a learned potential, harmonic, on a structure that the potential relaxed and DFT didn't run on triclinic PbZn15Ta8N24 (lead zinc tantalum nitride) [P1, triclinic], element: Pb finished: minimum optical mode frequency at Γ from a machine-learning force field (MLFF, imaginary modes negative) = 56 1/cm, highest Γ-point phonon frequency without LO-TO splitting (machine-learning potential) = 860 1/cm, minimum phonon frequency over cell-doubling q-points with a machine-learned interatomic potential (negative values denote imaginary frequencies) = 37 1/cm, wavenumber of the largest imaginary mode from a machine-learned force field (written as negative, 0 if absent) = 0 1/cm, upper limit of the phonon spectrum predicted by an ML potential = 871 1/cm, MLIP-predicted mean phonon wavenumber = 354 1/cm
DFT-r2SCAN run on tetragonal Hf4NiSi (hafnium nickel silicide) [P4/mcc, tetragonal], (211) face (remark: on (211), with the saddle 1.07 eV below the gas) finished: r2SCAN E_act for surface dissociation of H2O (gas-phase initial state) = 0.00 eV
DFT-r2SCAN run on AgHg2AlS4 [I-42m] finished: electronic part of the relative permittivity at the r²SCAN level = 6.94
DFT-HSE06 run on tetragonal O5 Pr2 S2 Ti2 [I4/mmm, tetragonal] (remark: 4f moments left out) finished: net magnetic moment μ = 0.00 μB/atom
DFT-r2SCAN run on tetragonal Pd4ZnIn3 intermetallic [P4/mmm, tetragonal], (110) face (remark: on (110), next to Pd) finished: ΔE‡_diss(H2S*, r²SCAN) = 0.29 eV, H2S dissociated-state energy with the fragments next to each other (r2SCAN meta-GGA) = -0.77 eV, H2S dissociation TS energy (r2SCAN) = -0.036 eV
HSE06+D3 run on rhombohedral bismuth telluride [R-3m, rhombohedral] finished: calculated E_g (direct) = 0.63 eV, calculated band gap in the presence of spin-orbit coupling = 0.17 eV, mass density = 8.21 g cm⁻³, energy relative to competing phases = -59 meV per atom; vs measured: smallest direct gap 0.18 eV, band gap 0.15 eV (rhombohedral tetradymite, spectroscopy), density 7.7 g/cm³ (300 K)
DFT-r2SCAN run on orthorhombic ScAlN2 (scandium aluminum nitride) [Pmc21, orthorhombic] finished: incompressibility = 159 GPa
optB86b-vdW run on trigonal NaZr3Te6 (sodium zirconium telluride) [P-31m, trigonal] finished: mass density = 5.63 g cm⁻³, energy relative to competing phases = 6 meV per atom, total DOS at the Fermi energy = 0.40 per eV per atom
DFT-r2SCAN run on hexagonal Ta2MnFe3 intermetallic [P63/mmc, hexagonal], (10-12) face finished: γ_surf = 2.85 J/m2
DFT-r2SCAN run on LaRuGa2 [Cmcm] finished: net magnetic moment μ = 0.00 μB/atom
HSEsol run on tetragonal CrBe7Sn8Sb16 (chromium beryllium tin antimonide) [I-4, tetragonal] finished: mass density = 5.64 g cm⁻³, energy relative to competing phases = 43 meV per atom
DFT-r2SCAN run on (001) perovskite calcium titanate surface [Pnma, orthorhombic] finished: VBM depth below vacuum = 6.40 eV
HSE06, of the electrons alone, at long wavelengths run on rhombohedral lanthanum tungsten nitride finished: refractive index n = 3.186, linear birefringence = 0.402
DFT-PBEsol run on Sc3O [P6322] finished: cell volume per atom = 17.3 Å³/atom
r²SCAN+U run on triclinic Ce4 F24 K1 Na4 Rb7 [P1, triclinic] finished: ΔH_f = -3.53 eV/atom
RPBE run on (10-10) hexagonal Rb3Bi surface [P63/mmc, hexagonal] (remark: relaxed again to a volume 16% larger than its try's) finished: energy of nitrogen adsorption with the revised Perdew–Burke–Ernzerhof (RPBE) functional = 2.45 eV